Simulation summary

- Ta2V3Mo [R-3m]: r2SCAN lattice constant a 5.098 Å, lattice constant c 12.33 Å
- Ag2CuSn [Pmmn]: r2SCAN lattice constant a 4.658 Å, lattice constant b 5.727 Å, lattice constant c 5.192 Å, density 9.543 g/cm³, mean distance to the nearest neighbour 2.859 Å, shortest distance between two atoms 2.851 Å
- Mo5CuAl2 [P-4m2]: r2SCAN lattice constant a 4.876 Å, lattice constant c 5.022 Å
- KCuHfS3 [Cmcm]: r2SCAN lattice constant a 3.724 Å, lattice constant b 14.11 Å, lattice constant c 9.751 Å [experiment: a = 3.7, c = 9.86 Å (X-ray photographs at room temperature, on the paper's own axes)]
- In2MnNiO6 [P21/c]: HSE06 lattice constant a 5.122 Å, lattice constant b 5.326 Å, lattice constant c 9.135 Å, density 7.059 g/cm³, mean distance to the nearest neighbour 1.955 Å, β of the conventional cell 124.0 ° [experiment: a = 5.135 Å (powder, diffraction, on the paper's own axes)]
- RhSn2 [Fm-3m], Al incorporated on the Sn sublattice (Al(Sn)), 1 out of 16: r2SCAN lattice constant a 6.319 Å, mean distance from the doped site to its 4 nearest neighbours 2.682 Å, change in volume per atom -1.297 %
- Ge4C [R-3m], Sb incorporated on the Ge sublattice (Sb(Ge)) (site 3 of 4), 1 out of 24: PBEsol lattice constant a 3.746 Å, lattice constant c 45.99 Å, mean distance from the doped site to its 4 nearest neighbours 2.560 Å, change in volume per atom 1.590 %
- MgAgCu [P4/nmm], Fe incorporated on the Cu sublattice (Fe(Cu)), 1 out of 8: PBEsol (remark: doubtful: the k-mesh, or the interpolation on it, may be too coarse) lattice constant a 3.043 Å, lattice constant c 10.07 Å
- covellite copper monosulfide: r2SCAN lattice constant a 3.773 Å, lattice constant c 16.34 Å [experiment: a = 3.792, c = 16.34 Å (covellite, 298 K, X-ray diffraction)]
- HfNiAl5 [P4/mmm]: r2SCAN lattice constant a 4.097 Å, lattice constant c 6.635 Å
- ZrNbCN [P3m1], Hf incorporated on the Zr sublattice (Hf(Zr)) (site 3 of 3), 8.33% Hf-doped: r2SCAN lattice constant a 3.134 Å, lattice constant c 16.59 Å, mean distance from the doped site to its 6 nearest neighbours 2.286 Å, change in volume per atom -0.166 %
- MoReS4 [Pm], Cl incorporated on the S sublattice (Cl(S)) (site 6 of 8), 1 out of 16: r2SCAN+D3(BJ) lattice constant a 6.415 Å, lattice constant b 3.103 Å, lattice constant c 11.25 Å, mean distance from the doped site to its 3 nearest neighbours 2.494 Å, change in volume per atom 0.018 %
- HfWO5 [C2/m]: r2SCAN lattice constant a 7.713 Å, lattice constant b 7.797 Å, lattice constant c 6.844 Å
- InGa5N2As4 [Pm]: r2SCAN lattice constant a 6.586 Å, lattice constant b 3.765 Å, lattice constant c 9.325 Å
- pinchite (Hg5O4Cl2), S incorporated on the O sublattice (S(O)), 1 out of 16: HSE06 lattice constant a 6.258 Å, lattice constant b 12.06 Å, lattice constant c 11.76 Å, mean distance from the doped site to its 3 nearest neighbours 2.365 Å, change in volume per atom 2.952 %
- ZnOsF6 [R-3], Nb incorporated on the Os sublattice (Nb(Os)), 1 out of 4: r2SCAN lattice constant a 5.037 Å, lattice constant c 13.95 Å, mean distance from the doped site to its 6 nearest neighbours 1.919 Å, change in volume per atom 1.615 %